Calculated properties

| Compound | Symmetry | Case | Method | Remark | Result | lab value |
|---|---|---|---|---|---|---|
| MgZn5O6 | P-4m2 | -0.75% axial strain in the [100] direction | PBE | - | computed lowest direct bandgap 1.006 eV | - |
| TaMo3S8 | Pmm2 | - | LDA | doubtful: it includes the strain energy of another functional's geometry | E_form -1.1 eV per atom | - |
| Sc3TaO7 | Cmmm | - | PBEsol | - | computed lowest direct bandgap 2.695 eV | - |
| TaNb2VC2 | Cm | +2.4% axial strain in the [100] direction | PBEsol | - | DOS within ~0.2 eV of E_F 0.420 states/eV per atom | - |
| Mo | Im-3m | - | LDA | - | cell volume per atom 15 Å³ per atom | volume = 15.58 Å³/atom (diffraction) |
| ordered TiSi0.5Ge0.5 | Pmmm | - | optB88-vdW | - | cell volume per atom 16 Å³ per atom | - |
| Cd2Mn3O8 | C2/m | +3% biaxial strain parallel to (010) | PET-OMat-S (machine-learned potential) | - | cell volume per atom 12 Å³ per atom | unstrained Cd2Mn3O8 (C2/m): volume = 11.22 Å³/atom (diffraction) |
| NiAs-type MgTe | - | -2% biaxial strain parallel to (10-10) | PBEsol | - | static dielectric constant κ 18 | unstrained MgTe (β, wurtzite, P63mc): static permittivity = 6.1 |
| MgSnS2 | - | sheet, +2% uniaxial strain along a shortest lattice vector | HSE06@PBE | doubtful | electron affinity (EA) 4.4 eV | - |
| ordered WSe0.5Te1.5 | Imm2 | Imm2 configuration, 29% heteroatomic pairs | rev-vdW-DF2 | - | E_form -0.2 eV per atom | - |
| LiMg2Tl | Fm-3m | - | r2SCAN | - | DOS within ~0.2 eV of E_F 0.223 states/eV per atom; Fermi-surface average of v_F 7.047 10⁵ m/s | - |
| ordered In0.4Ga0.6P | R3m | - | PBE | - | conduction-band effective mass 0.09 m₀ | - |
| 51R-SiC | - | +1% biaxial strain parallel to (0001) | PBEsol | - | ε_⊥ (normal to the (0001) plane) -0.209 % | - |
| Na2Cd3Se4 | P-43m | - | optB88-vdW | - | cell volume per atom 29 Å³ per atom | - |
| HfZrGeSiO8 | I-4 | - | HSE06@PBE | - | computed VBM–CBM gap 6.1 eV | - |
| Ta2Ag | P-3m1 | - | LDA | - | DOS within ~0.2 eV of E_F 0.742 states/eV per atom; Fermi-surface average of v_F 4.685 10⁵ m/s | - |
| ordered Mo0.375W0.625N | C2/m | -1.2% axial strain in the [001] direction | MACE-MPA-0 (machine-learned potential) | - | strain-induced change in total energy 4.020 meV per atom; axial stress under uniaxial loading (tensile positive) -10.84 GPa | - |
| NbW3 | Cmmm | +1.5% biaxial strain parallel to (001) | PBEsol | - | DOS within ~0.2 eV of E_F 0.406 states/eV per atom; strain-induced change in total energy 9.793 meV per atom; ⟨σ_∥⟩ (tension positive) 6.672 GPa | - |
| IrSi | P213 | - | PBE | without LO-TO splitting | highest optical phonon frequency at Γ 342 cm⁻¹ | - |
| Ge2BiSb3Te8 | Cm | under an applied pressure of 2 GPa | rev-vdW-DF2 | - | cell volume per atom 31 Å³ per atom | - |
| Na5LiSe6 | P-62m | +1.6% axial strain in the [001] direction | PBEsol | - | cell length a 7.838 Å; unit-cell edge length c 5.481 Å; crystallographic density D_x 3.353 g/cm³; nearest-neighbor distance averaged over all atoms 2.707 Å; minimum distance from Na to its nearest neighbors 2.953 Å; longest Na bond length in the first coordination shell 3.098 Å | - |
| Ti5RuAlC3 | R3m | +3% [0001] uniaxial strain, lateral dimensions fixed | r2SCAN | - | DOS within ~0.2 eV of E_F 0.447 states/eV per atom; strain-induced change in total energy 11.65 meV per atom; axial stress under uniaxial loading (tensile positive) 9.578 GPa | - |
| cubic VFeSb | - | - | PBEsol | - | Voigt-Reuss-Hill Poisson ratio ν_VRH 0.334; polycrystalline P-wave velocity 5.756 km/s; transverse sound velocity v_t of the polycrystalline aggregate 2.874 km/s; Θ_D (elastic) 383.8 K | - |
| Ga2AsBr | R3m | - | rev-vdW-DF2 | - | cell volume per atom 28 Å³ per atom | - |
| WMo | Cmme | +1% biaxial strain in the (010) plane | WC | - | DOS within ~0.2 eV of E_F 0.568 states/eV per atom; Fermi-surface average of v_F 7.120 10⁵ m/s | - |
| rutile-type VF2 | - | +1% biaxial strain parallel to (001) | PBEsol | - | net spin moment 1.0 Bohr magnetons per atom | - |
| Ge2NbAsTe5 | P3m1 | - | LDA | - | DOS within ~0.2 eV of E_F 0.521 states/eV per atom | - |
| NbMoSe4 | P-6m2 | - | PBE+D3(BJ) | - | cell volume per atom 20 Å³ per atom | - |
| Au4PbSnP4 | Amm2 | - | PET-OMat-S (machine-learned potential) | - | Voigt–Reuss–Hill shear modulus 25.73 GPa; modulus of elasticity (Hill average) 69.63 GPa | - |
| CdAsTe3 | C2/m | - | PBE+D3(BJ) | - | cell volume per atom 31 Å³ per atom | - |
| CsPbF2I | Pmmm | - | RPBE | - | E_form -2.0 eV per atom | - |
| RbPtNiF5 | Imma | - | PBE+U | - | computed band gap on the k-point mesh, which may exceed the true gap (0 if below 0.1 eV) 0.47 eV | - |